DFT results

We ran HISS on Zr4RuCu (Cmmm) (remark: without LO-TO splitting) and found that its highest zone-center phonon is 246 cm⁻¹.
When KLi2P (R-3m) is calculated with HSE06, the volume is 21.9 Å³ per atom.
When hexagonal intermetallic ZrRhPt (No. 194) is calculated with OFR2, the density of states within about 0.2 eV of the Fermi level is 0.596 states/eV per atom.
We ran rigid-ion Morse (force field) on cubic spinel zinc germanate and found that its volume is 10.0 Å³ per atom. As measured, Zn2GeO4 (R-3) has a volume of 13.41 Å³/atom (diffraction).
We ran LDA on B20 cobalt monosilicide (No. 198) (+2.4% uniaxial strain along [110]) and found that its energy relative to the unstrained cell is 5.956 meV/atom and its uniaxial stress, positive in tension is 7.561 GPa.
We ran HSEsol on cubic intermetallic MoNi2 (No. 227) and found that its Poisson's ratio (Hill average) is 0.269, its longitudinal speed of sound in a polycrystal is 6.976 km/s, its transverse speed of sound in a polycrystal is 3.924 km/s and its elastic Debye temperature is 575.0 K.
When monoclinic WTa2S2Se4 (No. 8) is calculated with rVV10, the volume is 21.4 Å³ per atom.
We ran r2SCAN on tetragonal intermetallic BaCaMg2 (No. 123) and found that its lowest optical phonon at the zone centre (negative if imaginary) is 13.36 cm⁻¹.
When trigonal indium tin chromium fluoride (InSnCrF6) (No. 143) is calculated with rVV10 (remark: doubtful), the hole mass (harmonic mean over directions) is 6.310 m_e.
When tetragonal intermetallic CaRhSn3 (No. 107) is calculated with HSE06, the calculated band gap is 0.00 eV.
We ran HSE06 on tetragonal intermetallic Ir2PdZn4 (No. 139) and found that its elastic constant C33 is 254.9 GPa, its elastic constant C44 is 98.17 GPa, its Poisson's ratio (Hill average) is 0.293, its longitudinal speed of sound in a polycrystal is 4.753 km/s, its transverse speed of sound in a polycrystal is 2.573 km/s and its elastic Debye temperature is 345.2 K.
We ran LDA on ZrSi2-type hafnium digermanide (+1.5% biaxial strain in the (001) plane, other dimensions held) and found that its calculated band gap is 0.00 eV. Experimentally, unstrained HfGe2 (Cmcm) has a band gap of 0 eV (a metal, no gap).
When tetragonal intermetallic ScNb4Cu (No. 123) is calculated with vdW-DF2, the density of states within about 0.2 eV of the Fermi level is 1.083 states/eV per atom.
We ran LDA on monoclinic silver aluminum sulfide (No. 5) (remark: doubtful: it includes the strain energy of another functional's geometry) and found that its formation energy is -0.75 eV per atom.
When rhombohedral KZn2BO3Cl2 (No. 155) is calculated with SevenNet-l3i5+D3(BJ) (machine-learned potential), the formation energy is -1.88 eV per atom.
When Zn4TaNbN6 (Cm) is calculated with r2SCAN, the mean electronic relative permittivity is 6.647 and the long-wavelength refractive index (mean over directions) is 2.578.
We ran LDA on monoclinic HfSSe (No. 12) (remark: doubtful: it includes the strain energy of another functional's geometry) and found that its formation energy is -1.49 eV per atom.
We ran r2SCAN on Sc2GaN3 (P3m1) and found that its volume is 13.4 Å³ per atom.
We ran r2SCAN on trigonal lithium strontium zinc fluoride (LiSrZnF6) (No. 149) (-0.75% biaxial strain in the (0001) plane) and found that its density of states within about 0.2 eV of the Fermi level is 1.027 states/eV per atom, its energy relative to the unstrained cell is 0.375 meV/atom and its mean in-plane stress, positive in tension is -0.655 GPa.
When trigonal calcium magnesium phosphide (CaMg5P4) (No. 164) is calculated with HSE06 (remark: without LO-TO splitting), the highest zone-center phonon is 357 cm⁻¹.
When tetragonal intermetallic KRb3Sr4Bi4 (No. 107) (+3.6% biaxial strain in the (001) plane, other dimensions held) is calculated with PBEsol, the calculated smallest direct gap is 0.631 eV.
When Rb2NaP (P63/mmc) is calculated with r2SCAN, the lattice constant a is 5.301 Å, the lattice constant c is 11.14 Å, the density is 2.756 g/cm³, the mean distance to the nearest neighbour is 3.306 Å and the mean distance from Rb to its 11 nearest neighbours is 3.599 Å.
When tetragonal intermetallic YCuZnAl2 (No. 107) is calculated with r2SCAN, the lattice constant a is 4.066 Å, the lattice constant c is 10.65 Å, the density is 5.128 g/cm³ and the mean distance to the nearest neighbour is 2.543 Å.
We ran r2SCAN on monoclinic SnSi3Ge4 (No. 6) and found that its highest zone-centre vibration of the computed cell is 460.4 cm⁻¹ and its energy of mixing from SnGe and SiGe in the Pmna structure is 32.26 meV/atom.